At the DFT (PBEsol) level, Ti4GeN2 [Cmcm, No. 63] (under uniaxial strain of -1.5% in the [100] direction) shows a volume of 12.0 Å³ per atom.
According to r2SCAN meta-GGA, La2C2N4O [C2/c, No. 15] has a volume of 13.9 Å³ per atom. In the lab, it shows a volume of 13.86 Å³/atom (diffraction).
At the PET-MAD-S 1.6+D3(BJ) (machine-learned potential) level, OsN3O3Br [P6_3mc, No. 186] shows a volume of 18.2 Å³ per atom.
According to PET-OMat-S+D3(BJ) (machine-learned potential), SrCl2 [Pnnm, No. 58] has a volume of 33.1 Å³ per atom. As measured, SrCl2 (Fm-3m) has a volume of 28.23 Å³/atom (diffraction).
According to DFT (PBEsol), PdNi6In3Sn2 [P-3m1, No. 164] has a volume of 14.6 Å³ per atom.
At the r2SCAN meta-GGA level, orthorhombic ZnGeN2 (under uniaxial strain of +2.25% in the [100] direction) shows a volume of 11.5 Å³ per atom. When unstrained ZnGeN2 (Pna21) is measured, the volume is 11.40 Å³/atom (diffraction).
At the DFT (PBEsol) level, Cd2MgSe3 [Immm, No. 71] shows a volume of 21.8 Å³ per atom.
According to r2SCAN meta-GGA, Ca3ScPt4 [P4/mmm, No. 123] has a volume of 20.0 Å³ per atom.